Simulation summary

[r²SCAN] ZrPt6Ag in P4/mmm, -2.4% biaxial strain in the (001) plane: mean atomic volume = 15.7 Å³ per atom
[MACE-MPA-0 (machine-learned potential)] K4Ta3NbO12 in Im-3m, -2% biaxial strain in the (111) plane: mean atomic volume = 12.8 Å³ per atom
[MACE-MPA-0 (machine-learned potential)] RhFe7 in Fm-3m: mean atomic volume = 12.4 Å³ per atom
[GGA-PBEsol] Ge7Se6Te in C2/m, at 1.5 GPa: mean atomic volume = 21.6 Å³ per atom
[r²SCAN+D4] alpha-CO in P213: mean atomic volume = 20.2 Å³ per atom
[GGA-PBEsol] Mn5Al2C3 in R-3m: mean atomic volume = 10.1 Å³ per atom
[GGA-PBEsol] Cu4Cd2HfSnS8 in Amm2, +0.8% uniaxial strain along [100]: mean atomic volume = 20.7 Å³ per atom
[GGA-PBEsol] D022 NbPd3: mean atomic volume = 15.0 Å³ per atom; vs lab value: volume = 14.90 Å³/atom (diffraction)
[GGA-PBEsol] In7GaP2As6 in Pmm2: mean atomic volume = 26.8 Å³ per atom
[HSE12+SOC] Sc5PdSi4 in P4/mmm: mean atomic volume = 18.0 Å³ per atom
[PET-MAD-S 1.6+D3(BJ) (machine-learned potential)] CO2 in P42/mnm, at 2 GPa: mean atomic volume = 12.3 Å³ per atom; vs lab value: CO2 (Pa-3) at ambient pressure: volume = 14.82 Å³/atom (150 K, diffraction)
[SevenNet-l3i5 (machine-learned potential)] Ni2CuSn in Fm-3m: mean atomic volume = 13.3 Å³ per atom; vs lab value: volume = 13.05 Å³/atom (diffraction)
[PET-OMat-S (machine-learned potential)] TiCrAlC in P-3m1: mean atomic volume = 12.5 Å³ per atom
[r²SCAN] V3PdCu in I4mm: mean atomic volume = 13.2 Å³ per atom
[r²SCAN] MgTe in Fm-3m, +1% uniaxial strain along [001]: mean atomic volume = 26.4 Å³ per atom; vs lab value: unstrained MgTe (P63mc): volume = 33.00 Å³/atom (diffraction)
[HSE] Ba4Sr3MgGe4 in Pm, +1.5% biaxial strain in the (001) plane: mean atomic volume = 35.2 Å³ per atom